DFT results

Formula	Symmetry	System	expt.	Method	Remark	Result
Be8Se5O3	Cm	-	-	DFT (PBEsol)	-	volume per atom 12.7 A^3/atom
Ru₃Rh	P6̄m2	-	-	HSE06 hybrid DFT	-	N(E) within ~0.4 eV of E_F 0.691 states/eV per atom; Voigt–Reuss–Hill shear modulus 192.6 GPa; Young's modulus (Voigt–Reuss–Hill average) 487.9 GPa; elastic tensor component C11 617.6 GPa; elastic tensor component C12 212.5 GPa; elastic tensor component C13 197.9 GPa
LaCoGeN	P4/nmm	(100) surface, t_film = 9.6 Å	-	r²SCAN+rVV10	-	N(E) within ~0.2 eV of E_F 0.449 states/eV per atom
Ti2TaGe	P4/mmm	Pb substituting for Ge, 1 in 8	-	HSE06 hybrid DFT	-	substitution energy E_sub 1.58 eV
Hf₃Co₇Ni₂	C2/m	V_Hf× defect (20-fold site), cell size N_atoms = 36	-	DFT (PBEsol)	-	N(E) within ~0.4 eV of E_F 1.310 states/eV per atom; near-E_F spin polarization -30.07 %; total spin moment m_s of the cell 17.86 μB; largest single-site spin moment (m_max) 1.003 μB
cubic barium stannate	Pm3̄m	Cr_Sn defect, 1 out of 8	undoped BaSnO3 (cubic perovskite, Pm-3m): band gap 3.17 eV (single crystal, 5 K, optical absorption)	HSE06 hybrid DFT	doubtful	theoretical largest E_g near the Fermi energy 2.243 eV
Mo2STe3	C2/m	-	-	rVV10	-	volume per atom 24.8 A^3/atom
CrNiP	P6̄2m	-	-	r2SCAN meta-GGA	-	N(E) within ~0.4 eV of E_F 0.429 states/eV per atom; near-E_F spin polarization 31.46 %; largest single-site spin moment (m_max) 3.018 μB
KLi₂LuSb₂	P3̄m1	-	-	DFT-LDA	doubtful	average electronic part of the relative permittivity 12.04; directionally averaged long-wavelength refractive index 3.469
Zr₉Si₁₅GeC₂₃	P31m	-	-	DFT (PBEsol)	-	cell length a 5.650 Å; c 22.05 Å
LaZnPS	R3̄m	(112̄0) surface, t_film = 8.6 Å	-	HSE06 hybrid DFT	-	theoretical lowest direct band-gap energy E_dir 2.291 eV
TiMnO4	P21/c	-	-	r2SCAN meta-GGA	-	largest single-site spin moment (m_max) 2.555 μB